trigonal MgCdHgSe₃ (P3m1, #156) by r2SCAN => Hill shear modulus 15.10 GPa, VRH Young's modulus 41.17 GPa, elastic tensor component C11 76.00 GPa, elastic tensor component C12 40.72 GPa, elastic tensor component C13 35.20 GPa
orthorhombic Zn₂CdTe₃ (Cmc2₁, #36) by MACE-MPA-0 (machine-learned potential) => Hill shear modulus 17.84 GPa, VRH Young's modulus 46.97 GPa, Hill-averaged Poisson ratio 0.316, longitudinal sound velocity vl (polycrystalline) 3.502 km/s, speed of sound (shear waves, polycrystal) 1.815 km/s, ΘD (elastic) 190.6 K
BaPbSn2O6 (Pmm2) by MACE-MPA-0+D3(BJ) (machine-learned potential) => Hill shear modulus 78.43 GPa, VRH Young's modulus 195.5 GPa, Hill-averaged Poisson ratio 0.246, longitudinal sound velocity vl (polycrystalline) 5.425 km/s, speed of sound (shear waves, polycrystal) 3.147 km/s, ΘD (elastic) 429.2 K
orthorhombic Fe₃Co₂Ni (Cmmm, #65) by MACE-MPA-0 (machine-learned potential) => Hill shear modulus 80.02 GPa, VRH Young's modulus 210.9 GPa, Hill-averaged Poisson ratio 0.318, longitudinal sound velocity vl (polycrystalline) 6.063 km/s, speed of sound (shear waves, polycrystal) 3.133 km/s, ΘD (elastic) 460.2 K
trigonal Cs₄BiTaBr₁₂ (P3̄m1, #164) by PET-MAD-S 1.6+D3(BJ) (machine-learned potential) => Hill shear modulus 7.24 GPa, VRH Young's modulus 17.94 GPa, elastic tensor component C11 23.92 GPa, elastic tensor component C12 6.52 GPa, elastic tensor component C13 5.36 GPa, elastic tensor component C33 20.73 GPa
orthorhombic RbV₂O₅ (Pmmn, #59) by MACE-MPA-0 (machine-learned potential) => Hill shear modulus 20.03 GPa, VRH Young's modulus 51.65 GPa, Hill-averaged Poisson ratio 0.289, longitudinal sound velocity vl (polycrystalline) 4.544 km/s, speed of sound (shear waves, polycrystal) 2.474 km/s, ΘD (elastic) 319.8 K
cubic Ba₂BiTaO₆ by PBE => Hill shear modulus 51.52 GPa, VRH Young's modulus 136.1 GPa, elastic tensor component C11 250.1 GPa, elastic tensor component C12 65.25 GPa, elastic tensor component C44 34.09 GPa
cubic SrHfO3 (Pm-3m) by PBE => Hill shear modulus 99.86 GPa, VRH Young's modulus 248.8 GPa, elastic tensor component C11 341.0 GPa, elastic tensor component C12 74.39 GPa, elastic tensor component C44 82.19 GPa; vs lab value: SrHfO3 (orthorhombic perovskite, Pnma): shear modulus = 87.9 GPa (ceramic, 298 K, 91% dense, ultrasonic pulse-echo); SrHfO3 (perovskite, Pnma): Young's modulus = 194 GPa
cubic BaTiO3 (Pm-3m), at 4 GPa, started as Imma by PBEsol => Hill shear modulus 124.3 GPa, VRH Young's modulus 308.4 GPa, elastic tensor component C11 351.5 GPa, elastic tensor component C12 121.5 GPa, elastic tensor component C44 130.9 GPa, relative enthalpy ΔH vs. the Pm3̄m polymorph -0.08 meV/atom; vs lab value: BaTiO3 (cubic, Pm-3m) at ambient pressure: Young's modulus = 120 GPa (ceramic, above Tc), C11 = 214 GPa, C12 = 140 GPa, C44 = 108 GPa (single crystal, paraelectric phase); BaTiO3 (tetragonal, P4mm) at ambient pressure: shear modulus = 67 GPa (293 K, polycrystal average from single-crystal data)
orthorhombic NbMoN₂ (Pmm2, #25) by MACE-MPA-0 (machine-learned potential) => Hill shear modulus 154.4 GPa, VRH Young's modulus 409.7 GPa
Ti3Si3N8 (P-6) by PET-OMat-S (machine-learned potential) => Hill shear modulus 58.35 GPa, VRH Young's modulus 158.0 GPa, elastic tensor component C11 255.1 GPa, elastic tensor component C12 156.9 GPa, elastic tensor component C13 111.6 GPa, elastic tensor component C33 353.0 GPa
hexagonal WMoTe₄ (P6̄m2, #187) by PBE+D3(BJ) => Hill shear modulus 40.77 GPa, VRH Young's modulus 95.53 GPa, elastic tensor component C11 138.8 GPa, elastic tensor component C12 26.91 GPa, elastic tensor component C13 15.40 GPa
rhombohedral Sb₂S₃ (R3̄m, #166) by LDA => Hill shear modulus 32.80 GPa, VRH Young's modulus 80.96 GPa, elastic tensor component C11 112.8 GPa, elastic tensor component C12 31.37 GPa, elastic tensor component C13 31.43 GPa, elastic tensor component C33 61.37 GPa
orthorhombic Al₄PAs₂Sb (Pmm2, #25) by MACE-MPA-0 (machine-learned potential) => Hill shear modulus 34.19 GPa, VRH Young's modulus 89.25 GPa, Hill-averaged Poisson ratio 0.305, estimated Vickers hardness (empirical correlation) 5.163 GPa, longitudinal sound velocity vl (polycrystalline) 5.860 km/s, speed of sound (shear waves, polycrystal) 3.103 km/s
cubic Sc₃BSn (Pm3̄m, #221), lattice parameters set to Sc₃BPb values by PBE => Hill shear modulus 65.71 GPa, VRH Young's modulus 153.5 GPa, elastic tensor component C11 182.1 GPa, elastic tensor component C12 24.38 GPa, elastic tensor component C44 58.15 GPa, Hill-averaged Poisson ratio 0.168
Ga2In2AsSb3 (Pm) by MACE-MPA-0 (machine-learned potential) => Hill shear modulus 21.44 GPa, VRH Young's modulus 55.52 GPa, Hill-averaged Poisson ratio 0.295, estimated Vickers hardness (empirical correlation) 3.237 GPa, longitudinal sound velocity vl (polycrystalline) 3.711 km/s, speed of sound (shear waves, polycrystal) 2.001 km/s
monoclinic SnWO₅ (Cc, #9) by PBEsol => Hill shear modulus 53.95 GPa, VRH Young's modulus 136.5 GPa, Hill-averaged Poisson ratio 0.265, longitudinal sound velocity vl (polycrystalline) 4.761 km/s, speed of sound (shear waves, polycrystal) 2.691 km/s
tetragonal CGeSi₁₄ (P4̄2m, #111) by GFN1-xTB (tight binding) => Hill shear modulus 49.54 GPa, VRH Young's modulus 126.5 GPa, elastic tensor component C11 143.2 GPa, elastic tensor component C12 70.46 GPa, elastic tensor component C13 70.55 GPa, elastic tensor component C33 139.8 GPa
cubic perovskite CsPbCl₃ by PBE => Hill shear modulus 9.43 GPa, VRH Young's modulus 24.78 GPa, elastic tensor component C11 50.13 GPa, elastic tensor component C12 8.24 GPa, elastic tensor component C44 5.16 GPa; vs lab value: shear modulus = 5.67 GPa (cubic perovskite, single crystal, 323 K, isotropic Hill average from single-crystal elastic constants, ultrasonic pulse), C44 = 5.04 GPa (by ultrasound)
In3AlSb4 (P3m1) by PBE (remark: doubtful) => Hill shear modulus 19.86 GPa, VRH Young's modulus 51.11 GPa, elastic tensor component C11 67.98 GPa, elastic tensor component C12 30.24 GPa, elastic tensor component C13 20.40 GPa, elastic tensor component C33 82.08 GPa
orthorhombic Ni₃Au₂Cd₃ (Pmmm, #47) by PBE => Hill shear modulus 41.40 GPa, VRH Young's modulus 111.2 GPa
GaB3P4 (Amm2), Ima2 order by GFN1-xTB (tight binding) => Hill shear modulus 74.26 GPa, VRH Young's modulus 184.6 GPa, ω_max(Γ) of the simulation cell 708.8 1/cm, energy difference ΔE with respect to the P4̄3m ordered configuration 21.82 meV/atom
K2TiWO6 (P4/mmm) by PET-OMat-S (machine-learned potential) => Hill shear modulus 107.0 GPa, VRH Young's modulus 260.7 GPa, elastic tensor component C11 370.9 GPa, elastic tensor component C12 76.47 GPa, elastic tensor component C13 70.59 GPa, elastic tensor component C33 239.4 GPa
AgSrN (P42/mmc) by PET-MAD-S 1.6 (machine-learned potential) => Hill shear modulus 38.18 GPa, VRH Young's modulus 97.71 GPa, elastic tensor component C11 194.7 GPa, elastic tensor component C12 52.85 GPa, elastic tensor component C13 31.29 GPa, elastic tensor component C33 93.37 GPa